DFT results

1. Al2 In1 N3 (Immm): DFT-PBEsol volume 9.8 Å^3/atom
2. Mo1 Re1 S4, 2D slab, biaxial in-plane strain ε = +2.4%: DFT-PBE density of electronic states g(E) within roughly 0.2 eV on either side of the Fermi level 0.543 states/eV per atom, strain-induced change in total energy 7.050 meV atom⁻¹, average in-plane stress (tensile positive) 1.367 N/m
3. Re1 S1 Te3 W1, 2D slab: rev-vdW-DF2 WF 4.53 eV
4. GaS (R3m): PBE0@PBE calculated bandgap energy 2.86 eV [measured: GaS (3-layer polytype, R3m): band gap 2.53 eV (nanostructure, optical)]
5. La1 Lu1 O6 Sc2 (R3): r2SCAN+D3(BJ)-ATM formation energy -3.84 eV atom⁻¹
6. As1 In2 N1 (R3m): DFT-r2SCAN (remark: without LO-TO splitting) maximum zone-center phonon frequency (no LO-TO splitting) 486 cm⁻¹
7. Ba1 O3 Pb1 (Imma), ε = -1.5% along [100], all other strain components zero: PET-OMat-S+D3(BJ) (machine-learned potential) strain-induced change in total energy 2.107 meV atom⁻¹, stress along the uniaxial loading direction (positive for tension) -2.840 GPa
8. Ba1 Hf2 O6 Pb1 (P4/mmm), -1.6% isotropic strain within the (001) plane: DFT-PBEsol calculated bandgap energy 3.37 eV